Simulation summary

[HSE06@PBE] HfS8Sn2Zr (Pm), 2D sheet, 2-layer: calculated band gap = 2.19 eV
[DFT (r2SCAN)] Ge3Sn (P3m1): calculated band gap = 0.00 eV
[DFT-PBEsol] AlInNSb(11-20) surface (P3m1), 3.9-Å-thick slab: calculated band gap = 1.51 eV
[HSE06@PBE] AsGaInP(010) surface (Cm), 6.2-Å-thick slab: calculated band gap = 1.60 eV
[DFT (LDA)] ClK(001) surface, 12.4-Å-thick slab: calculated band gap = 5.02 eV; vs measured: bulk ClK (Fm-3m): band gap 8.7 eV
[HSE06@PBE] BrClIn2 (Pm): calculated band gap = 1.52 eV
[LDA (VWN)] tetradymite-type Sb2SeTe2: calculated band gap = 0.00 eV; vs measured: band gap 0.34 eV (296 K, optical transmission)
[DFT (r2SCAN)] In2Te5 (I4/m): calculated band gap = 1.02 eV
[optB88-vdW] CuGe2Ir(010) surface (Pnnm), 13.1-Å-thick slab: calculated band gap = 0.00 eV
[hybrid DFT (HSE06)] Ge11Si5 (Pm): calculated band gap = 0.79 eV
[DFT-PBEsol] STeZn2(11-20) surface (R3m), 8.1-Å-thick slab: calculated band gap = 1.87 eV; vs measured: bulk ZnS0.5Te0.5 (alloy): band gap 2.36 eV
[GW (G0W0 from PBE)] GeN2OSi (P2_1): calculated band gap = 5.72 eV
[DFT-PBEsol] RuCoGa2 (P4/mmm), (110) surface, 6.2 Å film: calculated band gap = 0.00 eV
[rSCAN] C40 NbSi2(0001) surface (P6_222), 10.9-Å-thick slab: calculated band gap = 0.00 eV; vs measured: bulk NbSi2 (P6222): band gap 0 eV (a metal, no gap)
[B3LYP] GeO12Si3Zr2 (P2): calculated band gap = 6.42 eV
[GW (G0W0 from PBE)] H4Li3Na (Pm-3m): calculated band gap = 5.44 eV
[rev-vdW-DF2] GeSb2Se2Te2 (R3m), 2D sheet, 1 monolayer: calculated band gap = 0.16 eV
[DFT (r2SCAN)] Ti2SiGe (C2/m), (100) surface, 6.5 Å film: calculated band gap = 0.00 eV
[SCAN] CGeSi2 (R3m): calculated band gap = 0.00 eV
[DFT (LDA)] GeSe, 2D sheet: calculated band gap = 0.90 eV
[DFT-PBEsol] PtSnTe4, thin (110)-oriented layer, ~11 Å thick ({100} of the parent cubic lattice), outermost Pt replaced by Hf: calculated band gap = 0.30 eV
[r²SCAN+D3(BJ)] F4Sn (I4/mmm), 2D sheet, 1 monolayer: calculated band gap = 5.12 eV
[DFT-PBEsol] hexagonal NiTe: calculated band gap = 0.00 eV
[LDA (VWN)] NbW6 (Fmmm): calculated band gap = 0.00 eV